Computed values

PBE gives Bi2FeAlO6 [R-3] (-2% biaxial strain in the (0001) plane) a magnetic moment per atom of 0.5 μB per atom.
WC gives cubic KAlO2 [Fd-3m, No. 227] a volume per atom of 16 Å³ per atom. As measured, KAlO2 (Pbca) has a volume of 14.35 Å³/atom (diffraction).
mBJ gives tetragonal NaLaZr2O6 [I-42m, No. 121] a conduction-band effective mass of 3.99 m_0.
PBE gives monoclinic MnCoTe2S2 [Pm, No. 6] (under biaxial strain of +3.6% in the (001) plane) (remark: doubtful) a volume per atom of 20 Å³ per atom.
mBJ predicts that 10H-ZnS [P63mc] (started as P63mc) has a calculated band gap of 3.8 eV. Experimentally, ZnS (phase not stated) has a band gap of 3.68 eV (300 K, direct).
r2SCAN gives rhombohedral ordered AlAs0.5Sb0.5 [R3m, No. 160] (under biaxial strain of +1.6% in the (0001) plane, other dimensions fixed) (remark: doubtful: it includes the strain energy of another functional's geometry) an energy relative to the unstrained structure of 14.41 meV/atom.
PBEsol predicts that trigonal ordered Ba0.5Ca0.5Si2 [P-3m1, No. 164] has a formation enthalpy of -0.4 eV/atom.
r2SCAN predicts that perovskite SrBiO3 (under biaxial strain of +1.5% in the (001) plane) (remark: doubtful) has a hole effective mass (harmonic mean over directions) of 0.911 m_0.
LDA predicts that monoclinic PdNiGe2 [P2_1/m, No. 11] (under biaxial strain of -3% in the (001) plane) has a longest center-to-vertex distance in the Ni coordination polyhedron of 2.930 Å and a lattice strain perpendicular to the (001) planes of 4.036 %.
MS2 gives Janus SnSSe [P3m1, No. 156] (under biaxial strain of +0.75% in the (0001) plane) (remark: doubtful) a hole effective mass (harmonic mean over directions) of 0.683 m_0.
PBE gives cubic Fe2Au3C [P4_332, No. 212] a max. atomic spin moment m_s of 2.810 μB.
EAM (force field) gives monoclinic Ni2Cu3Al [Pm, No. 6] a bulk modulus B of 81 GPa.
PBE predicts that orthorhombic ordered Zr1.5Hf1.5N4 [Imm2, No. 44] (remark: doubtful) has a hole effective mass (harmonic mean over directions) of 0.650 m_0.
PBEsol predicts that PtNiCuAl [P4mm] has a mean density of states in a window of roughly ±0.2 eV centred on E_F of 0.492 states/eV per atom and an average band velocity magnitude at E_F of 4.475 10⁵ m/s.
PBEsol gives monoclinic VCuCl2F [C2/m, No. 12] (at 3 gigapascals) (remark: doubtful: it relaxed to a cell whose proportions differ from the given one's by over 8%) a max. atomic spin moment m_s of 2.288 μB.
PBE gives CsCl-type LiAg a volume per atom of 16 Å³ per atom. Experimentally, LiAg (Pm-3m) has a volume of 15.90 Å³/atom (diffraction).
PBE+D3(BJ) predicts that trigonal MoReSTe3 [P3m1, No. 156] has a formation enthalpy of -0.2 eV/atom.
rev-vdW-DF2 gives LuSBr [Pmmn] a formation enthalpy of -2.2 eV/atom.
MACE-MPA-0 (machine-learned potential) gives anatase HfO2 [I4_1/amd, No. 141] a volume per atom of 14 Å³ per atom. In experiments on HfO2 (P21/c), the volume is 11.53 Å³/atom (diffraction).
HSE06@PBE gives cotunnite-type SnCl2 (under biaxial strain of +3% in the (100) plane) a calculated minimum direct band gap of 4.248 eV. Experimentally, unstrained SnCl2 (Pnma) has a band gap of 3.9 eV (300 K, diffuse reflectance).
PET-OMat-S (machine-learned potential) predicts that α-ZnAl2S4 (uniaxial strain ε = -0.8% along [110]) has an energy relative to the unstrained structure of 0.484 meV/atom and a uniaxial stress σ (positive in tension) of -1.024 GPa.
RPBE predicts that cubic Li2PdIn [F-43m, No. 216] (uniaxial strain ε = -2% along [111]) has a density of states at the Fermi level of 0.387 states/eV per atom, an average band velocity magnitude at E_F of 8.642 10⁵ m/s, an energy relative to the unstrained structure of 1.994 meV/atom and a uniaxial stress σ (positive in tension) of -1.931 GPa.
GLLB-SC predicts that hexagonal In2PCl [P-6m2, No. 187] (remark: doubtful) has a hole effective mass (harmonic mean over directions) of 0.320 m_0.
PBE gives paraelectric CsH2PO4 a conduction-band effective mass of 0.48 m_0.
LDA gives tetragonal K2MnCoF6 [P4/mmm, No. 123] (uniaxial strain ε = +0.8% along [100]) (remark: not the ground state) a magnetic moment per atom of 0.8 μB per atom.
LDA predicts that Fe3NiO4 [Pmmm] (-2% biaxial strain in the (001) plane) has a calculated band gap of 0.0 eV.
LDA predicts that a nanosheet of HfSTe (+2% equibiaxial in-plane strain) (remark: doubtful) has a work function Φ of 4.9 eV.
MACE-MPA-0 (machine-learned potential) predicts that orthorhombic SnHfSi2O8 [Pmmm, No. 47] has a bulk modulus B of 214 GPa.
PBE gives tetragonal MoTiB2 [I4_1md, No. 109] (at the lattice parameters of MoMnB2) a mean NN distance of 2.042 Å and a mean Ti-site bond distance (CN = 7) of 2.290 Å.
PBE+D3(BJ) gives rhombohedral ordered AlSe0.5S0.5 [R3m, No. 160] a formation enthalpy of -0.8 eV/atom.
PET-OMAD-S (machine-learned potential) gives orthorhombic Ta2VSi6 [C222, No. 21] (remark: without LO-TO splitting) a highest-frequency Γ mode without LO–TO splitting of 422 cm^-1.
rev-vdW-DF2 predicts that trigonal SnZrWSe6 [P3m1, No. 156] has a volume per atom of 24 Å³ per atom.